Simulation summary

| Compound | Space group | Case | Method | Remark | Result | observed |
|---|---|---|---|---|---|---|
| MoAl2 | I4/mmm | - | r²SCAN | - | cell volume per atom 15.2 Å³ per atom | - |
| BiSbS3 | - | 2D slab | GGA-PBEsol | - | E_vac − E_VBM 5.90 eV | - |
| Mg10TlAs | Amm2 | - | SevenNet-l3i5 (machine-learned potential) | doubtful: it relaxed to a cell whose proportions differ from the given one's by over 8%; without LO-TO splitting | highest phonon wavenumber at q = 0 (without LO–TO splitting) 230 cm^-1 | - |
| cubic cesium sodium indium chloride (Cs2NaInCl6) | #225 | - | GGA-PBEsol | - | static ε_r 8.8 | - |
| MoRu | P-3m1 | - | vdW-DF-cx | - | E_f 0.12 eV/atom | - |
| monoclinic Al4P2AsSb | #8 | - | PET-OMAD-S (machine-learned potential) | - | cell volume per atom 23.0 Å³ per atom | - |
| Cs2NiO2 | I4/mmm | -2.4% biaxial strain in the (001) plane | GGA-PBEsol | - | unit-cell edge length a 4.248 Å; cell length c 13.66 Å; crystallographic density D_x 4.804 g cm⁻³; mean nearest-neighbour distance 2.220 Å; shortest Cs–neighbor distance in the first coordination shell 3.026 Å; d_max from Cs to its first coordination shell 3.098 Å | unstrained Cs2NiO2 (I4/mmm): a = 4.407, c = 13.561 Å (298 K, powder X-ray diffraction) |
| rhombohedral NaLiBi2O6 | #146 | at the lattice parameters of NaLiNb2O6 | HSE06@PBE | - | calculated minimum direct energy gap 2.984 eV | - |
| rhombohedral indium monophosphide (InP) | #166 | - | GGA-PBEsol | - | c33 141.4 GPa; c44 25.97 GPa; ν (Hill average) 0.277; Vickers hardness (empirical model) 4.741 GPa; polycrystalline longitudinal sound velocity 4.664 km s⁻¹; transverse wave speed c_T in a polycrystalline solid 2.589 km s⁻¹ | InP (F-43m): Poisson's ratio 0.36, microindentation hardness 540 kgf/mm²; InP (zincblende, F-43m): longitudinal speed of sound 5.13 km/s (300 K), transverse speed of sound 3.103 km/s (300 K, one of two shear modes) |
| rhombohedral lithium bismuthate (LiBiO3) | #161 | - | GGA-PBE | - | reciprocal of the direction-averaged inverse hole effective mass 2.007 m_e | - |
| monoclinic Mn3Fe3Ga2 | #12 | - | r²SCAN | - | average DOS within approximately ±0.2 eV of the Fermi level 0.532 states/eV per atom; spin polarization around the Fermi energy -13.36 %; maximum local spin moment 2.859 μB | - |
| rhombohedral SnZnO2 | #160 | - | GGA-PBEsol | - | E_f -1.20 eV/atom | - |
| Ca2InSbO6 | P4/mmm | - | GGA-PBEsol | - | cell volume per atom 13.3 Å³ per atom | - |
| hafnium zirconate (HfZrO4) | - | 2D slab, in-plane uniaxial ε = -1%, ⊥ shortest lattice translation | HSE06@PBE | - | calculated minimum direct energy gap 6.710 eV | - |
| orthorhombic BiAlPAs | #25 | - | GGA-PBEsol | without LO-TO splitting | highest phonon wavenumber at q = 0 (without LO–TO splitting) 399 cm^-1 | - |
| hexagonal Pb2Ti2P3Cl3 | #187 | at p = 1 GPa | MACE-MPA-0 (machine-learned potential) | - | cell volume per atom 21.0 Å³ per atom | - |
| monoclinic Ge3N2P2 | #11 | - | GGA-PBEsol | - | E_f 0.17 eV/atom | - |
| ZnSiCl6 | - | 2D slab | GGA-PBEsol | - | lowest zone-center optical phonon frequency (negative if imaginary) 79.88 cm^-1 | - |
| trigonal CuBiO2 | #156 | at p = 8 GPa | GGA-PBE | - | unit-cell edge length a 3.889 Å; cell length c 4.671 Å; crystallographic density D_x 8.264 g cm⁻³; mean nearest-neighbour distance 2.178 Å; shortest Cu–neighbor distance in the first coordination shell 2.195 Å; d_max from Cu to its first coordination shell 2.268 Å | - |
| Mg2ZnCl6 | - | sheet | GGA-PBE | - | unit-cell edge length a 3.639 Å; lattice parameter b 18.89 Å; mean nearest-neighbour distance 2.503 Å; thickness d from the bottommost to the topmost atom 2.764 Å | - |
| 3R-molybdenum(IV) selenide | - | +2% (0001) biaxial strain, out-of-plane dimension fixed | PBE+D3(BJ) | - | lowest zone-center optical phonon frequency (negative if imaginary) 165.0 cm^-1; orientationally averaged electronic relative permittivity ε_r,∞ 14.76; direction-averaged n(0) 3.842 | unstrained MoSe2 (2H, P63/mmc): electronic permittivity 17.1 (in the basal plane, infrared reflectivity); unstrained MoSe2 (P63/mmc): refractive index 4.22 |
| orthorhombic CrTi2HfN4 | #47 | +2% (001) biaxial strain, out-of-plane dimension fixed | GGA-PBEsol | - | mean nearest-neighbour distance 2.114 Å; shortest Ti–neighbor distance in the first coordination shell 2.083 Å; d_max from Ti to its first coordination shell 2.207 Å | - |
| V5Co4As4 | I4/m | - | GGA-PBE | - | E_f -0.34 eV/atom | - |
| trigonal HfZr2O6 | #164 | - | optB86b-vdW | - | reciprocal of the direction-averaged inverse hole effective mass 0.721 m_e | - |